DFT results

* BiHgSb (C2/m, No. 12): G0W0@r²SCAN inelastic lifetime τ of 2 eV electrons in the G0W0 approximation 8.8 fs, electron IMFP at 2 eV (G0W0) 12.3 nm, electron IMFP at 5 eV (G0W0) 2.5 nm, τ$_h$ at 2 eV (G₀W₀) 9.4 fs, hot-hole inelastic mean free path λ$_h$ at 2 eV from one-shot GW 10.4 nm
* NdSr$_2$O$_3$ (Immm, No. 71): r²SCAN+rVV10 bulk modulus K 114 GPa
* ReTi$_2$ (I4/mmm, No. 139): r²SCAN bulk modulus K 166 GPa
* GeSiB2As4O13 (P1): HSE06, on the structure from r²SCAN0 ε$_∞$ (HSE06) 2.65
* tetragonal perovskite TaRbO$_3$: DD-RSH-CAM with spin-orbit coupling calculated E$_g$ 4.49 eV
* MgIn3N4 (P-43m), (110) surface: r²SCAN+rVV10 surface energy per unit area 1.63 J/m2
* IrTe2 (P2/m), wavelength: 1550, thickness: 10: r²SCAN, from the optical spectrum Drude plasma frequency 1.89 eV [measured: IrTe2 (P-3m1): plasma energy = 4.84 eV (single crystal, in the basal plane, 300 K, reflectance)]
* Ga$_4$Rb$_4$Ge$_{19}$ (P-43n, No. 218), temperature: 300: Boltzmann equation in PET-MAD, on a structure that the potential relaxed and DFT didn't direction-averaged lattice thermal conductivity at room temperature from the phonon BTE with a machine-learning interatomic potential 1.95 W m⁻¹ K⁻¹, largest eigenvalue of the κ$_l$ tensor at room temperature (MLIP + BTE) 1.95 W m⁻¹ K⁻¹, κ$_L$ along the lowest-κ direction at room temperature (MLIP, BTE) 1.95 W m⁻¹ K⁻¹, κ$_L$ anisotropy (max/min) at room temperature from the phonon BTE with an ML potential 1.00, mean phonon thermal conductivity κ$_{ph}$ at room temperature for isotopically pure material (Boltzmann transport, machine-learned force field) 1.99 W m⁻¹ K⁻¹, mean relative phonon linewidth at room temperature (BTE, machine-learning potential) 2.21 %
* TiGe (Pnma, No. 62): r²SCAN calculated E$_g$ 0.00 eV
* VTaTi$_2$C$_4$ (P6$_3$/mmc, No. 194): PBEsol E$_{form}$ -0.79 eV atom⁻¹
* Co$_2$KTe$_2$ (Cmmm, No. 65), (131) slab: r²SCAN surface energy per unit area 0.22 J/m2
* RuPtAl2 (P21), (001) surface: r²SCAN surface energy per unit area 1.97 J/m2
* CdCu$_2$O$_4$ (P2/c, No. 13): r²SCAN+U mass per unit volume 5.87 g/cm3, energy above the lowest-energy combination of other phases 99 meV atom⁻¹
* Be$_4$Si$_3$S$_{10}$ (C222, No. 21): r²SCAN+rVV10 bulk modulus K 65 GPa
* Y$_2$CaS$_3$ (C2/m, No. 12): r²SCAN E$_{form}$ -2.32 eV atom⁻¹
* MoTiSi$_4$ (F222, No. 22): r²SCAN calculated E$_g$ 0.00 eV
* Ta$_3$TiC$_2$N$_2$ (R-3m, No. 166): PBEsol net spin moment 0.00 μB/atom
* NaMnInF6 (P42nm), (100) surface: r²SCAN+U surface energy per unit area 0.70 J/m2
* Al$_2$Mg$_4$LiNa$_3$P$_6$O$_{24}$ (C2, No. 5), element: Li: a learned potential, harmonic, on a structure that the potential relaxed and DFT didn't lowest Γ-point optical phonon frequency from a machine-learned potential (negative if imaginary) 48 cm-1, ML-potential frequency of the top Gamma-point phonon excluding the LO shift 1200 cm-1, lowest vibrational wavenumber among modes that double the unit cell (machine-learned force field, negative when imaginary) -7 cm-1, highest phonon frequency from a machine-learned interatomic potential 1220 cm-1
* chalcopyrite ZnGeP$_2$ (I-42d, No. 122): r²SCAN mass per unit volume 4.17 g/cm3, energy above the lowest-energy combination of other phases -40 meV atom⁻¹, cohesive energy 3.32 eV atom⁻¹ [measured: density = 4.17 g/cm³ (chalcopyrite)]
* FeCrB$_2$O$_6$ (R-3, No. 148): r²SCAN+U E$_{form}$ -2.37 eV atom⁻¹
* KLi2Al3AsP3 (Imm2), (010) surface: r²SCAN+rVV10 surface energy per unit area 0.84 J/m2
* SnCdAs$_2$ (I-42d, No. 122), temperature: 300, grain: 50: Boltzmann equation in PET-MAD, on a structure that the potential relaxed and DFT didn't MLIP-BTE fraction of phonon thermal conductivity arising from intermode tunneling at room temperature 1.29 %, fractional four-phonon scattering rate Γ$_4$/Γ$_{tot}$ of heat-carrying phonons at room temperature from the Boltzmann transport equation (BTE) using an ML interatomic potential 16.2 %, phonon mean free path at 50% cumulative lattice thermal conductivity at room temperature (BTE, machine-learning potential) 278.3 nm, κ$_{lat}$ (a axis, 300 K, MLIP-BTE) 10.10 W m⁻¹ K⁻¹, κ$_{ph}$,b (300 K, MLIP + BTE) 10.10 W m⁻¹ K⁻¹, κ$_{ph}$ ∥ c (300 K, BTE, ML potential) 10.29 W m⁻¹ K⁻¹ [measured: thermal conductivity = 4 W/(m K) (chalcopyrite, 300 K), thermal conductivity = 4 W/(m K) (298 K)]
* NbAgO$_3$ (R3c, No. 161): r²SCAN mass per unit volume 6.73 g/cm3, energy above the lowest-energy combination of other phases 15 meV atom⁻¹, cohesive energy 5.64 eV atom⁻¹ [measured: NbAgO3 (phase not stated): density = 6.8 g/cm³ (theoretical (X-ray) density)]